Calculated properties

GGA-PBEsol run on TaNb3Mo2C3 in P3m1 finished: bulk modulus B_0 = 256 GPa
HSE12s run on PdZn3 in #194 finished: volume = 14.4 Å3/atom
SG4 run on LaNi3Cu2 in Cmmm finished: volume = 14.2 Å3/atom
r2SCAN+D3(BJ) run on NbW3S2Se6 in #156 finished: softest optical mode frequency at q = 0 (negative if unstable) = 15.70 cm⁻¹
GGA-PBEsol run on In4AlGaAs4Sb2 in P1 (remark: doubtful: it relaxed to a cell whose proportions differ from the given one's by over 8%) finished: G_Hill = 27.26 GPa, E_Hill = 70.03 GPa, highest Γ-point phonon frequency of the simulation cell = 332.2 cm⁻¹, ΔH_mix relative to In2AlAs2Sb (Cm) and In2GaAs2Sb (Cm) = 0.399 meV per atom, Voigt-Reuss-Hill Poisson ratio ν_VRH = 0.285, estimated Vickers hardness (empirical correlation) = 4.116 GPa
r2SCAN meta-GGA run on D03 Fe3Ga (remark: doubtful; without LO-TO splitting) finished: highest optical phonon frequency at Γ = 256 cm⁻¹
GGA-PBEsol run on RbScO2 in P63/mmc finished: theoretical minimum vertical band gap = 3.828 eV
r2SCAN+SOC run on NbC in Amm2 finished: volume = 11.6 Å3/atom [experiment: NbC (Fm-3m): volume = 11.16 Å³/atom (diffraction)]
AM05 run on Na2ScInI4Br2 in #2 (remark: doubtful: it includes the strain energy of another functional's geometry) finished: formation enthalpy = -1.24 eV per atom
r2SCAN+rVV10 run on ordered NiTe0.25S0.75 in #6, uniaxial strain ∥ [100]: +1.5%, transverse dimensions constant (remark: without LO-TO splitting) finished: highest optical phonon frequency at Γ = 362 cm⁻¹
GGA-PBEsol run on CdSnN2 in #122 finished: softest optical mode frequency at q = 0 (negative if unstable) = 99.33 cm⁻¹
MS2 run on K2HfTaO6 in #225 finished: formation enthalpy = -2.73 eV per atom
DFT-LDA run on TiVMo2N2 in #44 finished: density of states N(E) averaged over approximately E_F ± 0.2 eV = 0.528 states/eV per atom
HSE06 hybrid DFT run on Ti4TaCo3 in #123, +1.6% axial strain in the [110] direction finished: softest optical mode frequency at q = 0 (negative if unstable) = 68.48 cm⁻¹
r2SCAN+rVV10 run on Fe2Co in #164, (0001) biaxial strain, ε = +1.5% finished: density of states N(E) averaged over approximately E_F ± 0.2 eV = 0.363 states/eV per atom, spin polarization ratio near the Fermi energy = -28.22 %, maximum site-projected spin moment = 2.974 Bohr magnetons
DFT-LDA run on Ga5P4As in Imm2 finished: volume = 20.5 Å3/atom
HISS run on B-Ta2O5 in #15, (001)-plane biaxial strain: -1.5%, cell clamped out of plane finished: theoretical minimum vertical band gap = 5.884 eV [experiment: unstrained Ta2O5 (Amm2): band gap = 4.0 eV (powder, diffuse reflectance)]
r2SCAN meta-GGA run on BaCu in #194 finished: theoretical VBM–CBM gap = 0.00 eV
GGA-PBEsol run on VMoSi in Ima2 finished: softest optical mode frequency at q = 0 (negative if unstable) = 146.5 cm⁻¹, electron-phonon coupling strength λ = 0.600, electron MFP at 300 K = 2.652 nm
GGA-PBEsol run on Zr4InC2S in #187 (remark: without LO-TO splitting) finished: highest optical phonon frequency at Γ = 582 cm⁻¹
GGA-PBEsol run on SrHfSe3 in #2 finished: G_Hill = 17.38 GPa, E_Hill = 44.68 GPa, Voigt-Reuss-Hill Poisson ratio ν_VRH = 0.285, longitudinal wave velocity of the polycrystalline aggregate = 3.049 km s⁻¹, transverse acoustic velocity v_T in polycrystalline form = 1.671 km s⁻¹
DFT-LDA run on YCuNiB2C in #119 finished: density of states N(E) averaged over approximately E_F ± 0.2 eV = 0.470 states/eV per atom
HSE06 hybrid DFT run on TiRh2Ge2 in #139 finished: elastic stiffness c33 = 310.1 GPa, elastic stiffness c44 = 21.05 GPa, Voigt-Reuss-Hill Poisson ratio ν_VRH = 0.382, longitudinal wave velocity of the polycrystalline aggregate = 5.291 km s⁻¹, transverse acoustic velocity v_T in polycrystalline form = 2.311 km s⁻¹, Debye temperature (elastic) = 310.3 K
HISS run on AgMn2TlTe4 in #121 finished: bulk modulus B_0 = 40 GPa